Calculated properties

La at the Ca position (LaCa) in In2Ca (P6_3/mmc) (1 in 12) was studied in DFT (PBE), where its a equals 4.986 Å, its lattice constant c equals 7.768 Å, its mean distance between the dopant and its 14 nearest neighbours equals 3.560 Å and its per-atom volume change ΔV/V_0 equals 0.429 %.

A neutral Mg vacancy (VMg) (next to 4 S) in Zn3Mg2S4Se (Cm) (30-atom cell, from the pure elements) was studied in r2SCAN+D4 (remark: doubtful: it includes the strain energy of another functional's geometry), where its formation energy equals 6.38 eV.

A sheet of ZnBeSi2C2S2 was studied in PBE+D3(BJ) (remark: doubtful), where its electron work function equals 4.04 eV.

A neutral Al vacancy (VAl) in Al2CuNi (P4/mmm) (32-atom cell, from the pure elements) was studied in DFT (PBE), where its formation energy equals 1.60 eV.

Within DFT (PBE), Ti2NO(11-20) (R-3m) (7.5 Å film) is found to have an electron work function of 3.01 eV.

Within PET-OMAD-S (machine-learned potential), Cd3S2Se (Imm2) is found to have a volume per atom of 25.8 Å³ per atom.

chalcopyrite InCuSe2(110) (I-42d) (4.2 Å film) was studied in SevenNet-l3i5+D3(BJ) (machine-learned potential), where its surface energy γ equals 0.47 J m⁻².

SrSi6 (Cmcm) was studied in DFT-LDA, where its a equals 4.459 Å, its unit-cell parameter b equals 10.13 Å, its lattice constant c equals 11.50 Å, its volumetric mass density equals 3.275 g cm⁻³, its mean NN distance equals 2.476 Å and its avg. distance from Sr to its 18 NNs equals 3.350 Å. In experiments on it, b = 10.256, c = 11.698 Å (293 K, Guinier X-ray powder diffraction, on the paper's own axes).

Within DFT (PBE), rutile GeO2 (P42/mnm) is found to have an a of 4.489 Å and a lattice constant c of 2.911 Å. When it is measured, a = 4.403, c = 2.865 Å (rutile).

TaNb3N4 (Pmm2) was studied in PET-OMat-S (machine-learned potential), where its Hill shear modulus equals 216.9 GPa, its polycrystalline Young's modulus (Hill) equals 532.2 GPa, its isotropic Poisson ratio (VRH) equals 0.227, its polycrystalline longitudinal elastic wave velocity v_l equals 7.967 km/s, its shear sound speed (polycrystalline) equals 4.737 km/s and its Debye temperature (elastic) equals 700.6 K.

Within rVV10+SOC, galena (PbS) (Fm-3m) (remark: doubtful) is found to have a polycrystalline longitudinal elastic wave velocity v_l of 3.570 km/s, a shear sound speed (polycrystalline) of 1.989 km/s and a Debye temperature (elastic) of 219.1 K. In the lab, it shows a longitudinal speed of sound of 3450 m/s, or 3.45 km/s (300 K, ultrasonic pulse-echo), a transverse speed of sound of 1900 m/s, or 1.9 km/s (300 K, ultrasonic pulse-echo) and a Debye temperature of 225 K (cubic NaCl, calorimetric, 3-D Debye fit to heat capacity, 50 K to room temperature).

Within DFT (PBEsol), 2H-SiC(11-20) (P6_3mc) (7.7 Å film, hydrogen-capped) is found to have an electron affinity χ of 2.22 eV.

N at the O position (NO) in MgO (1 in 16) was studied in DFT (PBEsol), where its a equals 4.223 Å, its mean distance between the dopant and its 6 nearest neighbours equals 2.127 Å and its per-atom volume change ΔV/V_0 equals 0.967 %.

Within r2SCAN meta-GGA, GaLiO2(010) (Pna2_1) (9.6 Å film) is found to have a surface energy γ of 1.48 J m⁻².

Within r2SCAN+D3(BJ), a sheet of 2H ε-GaSe (1 layer) is found to have a calculated E_g^dir of 2.613 eV. Experimentally, bulk GaSe (2H epsilon layered hexagonal, P-6m2) has a smallest direct gap of 2.02 eV (300 K, optical absorption).

Within WC, the (001) surface of Nb5Se2S2 (C2/m) (13.8 Å film) (remark: doubtful: it includes the strain energy of another functional's geometry) is found to have a surface energy γ of 0.89 J m⁻².